First-principles data

Y6ZnSe2S3 in C2/m, no. 12
functional: DFT-r2SCAN
elastic constant C46: 20.8 GPa

Sr2RhPtSn4 in Amm2, no. 38
functional: DFT-r2SCAN
number of electrons in occupied 4d states per Rh atom: 8.6
occupied Rh 4d band centre relative to E_F: -2.36 eV
number of electrons in occupied 5d states per Pt atom: 9.1
occupied Pt 5d band centre relative to E_F: -3.60 eV
number of electrons in occupied 5s states per Sn atom: 1.5
occupied Sn 5s band centre relative to E_F: -7.43 eV

Au3Ge2Sb2 in C2/m, no. 12
functional: DFT-r2SCAN
unscreened intraband plasma energy: 5.95 eV
smallest eigenvalue of the unscreened plasma frequency tensor: 4.16 eV
lowest plasmon energy: 12.22 eV
−Re(ε)/Im(ε) at a wavelength of 633 nm: 0.56
fraction of incident sunlight absorbed by an opaque specimen: 29 %
daylight transmittance of a 10 nm film: 19 %

TiAuGa in P63/mmc, no. 194
functional: DFT-r2SCAN
remark: metallic, and in good metals electrons carry most of the heat
bulk-to-shear modulus ratio: 2.41
longitudinal sound velocity: 4.42 km/s
transverse sound velocity: 2.28 km/s
mean acoustic wave velocity: 2.56 km/s
Debye temperature: 300 K
glass limit of κ_lat: 0.77 W m-1 K-1

TlRhUS3 in Cmcm, no. 63
functional: DFT-r2SCAN
V_zz(Tl): -10.6 ×10²¹ V/m²
(V_xx − V_yy)/V_zz at the Tl site: 0.26
V_zz(Rh): 9.77 ×10²¹ V/m²
(V_xx − V_yy)/V_zz at the Rh site: 0.67

YCuZnSi2 in I-4m2, no. 119
functional: DFT-r2SCAN
Y-4d N(E_F) per eV per Y atom: 0.51
Cu-3d N(E_F) per eV per Cu atom: 0.081
Zn-3d N(E_F) per eV per Zn atom: 0.014
Si-3p N(E_F) per eV per Si atom: 0.20

barium digermanide (BaGe2) in Pnma, no. 62
functional: DFT-r2SCAN
volume per atom: 30.6 Å^3/atom
experiment: BaGe2 (I41/amd): volume 27.76 Å³/atom (diffraction)

YPdZn in Cmcm, no. 63
functional: DFT-r2SCAN
ratio of absorption cross-section to particle volume for a small sphere suspended in water at wavelengths of 400 to 700 nm: 29 μm²/μm³
ratio of absorption cross-section to particle volume for a small sphere suspended in water at wavelengths of 700 to 1350 nm: 4.8 μm²/μm³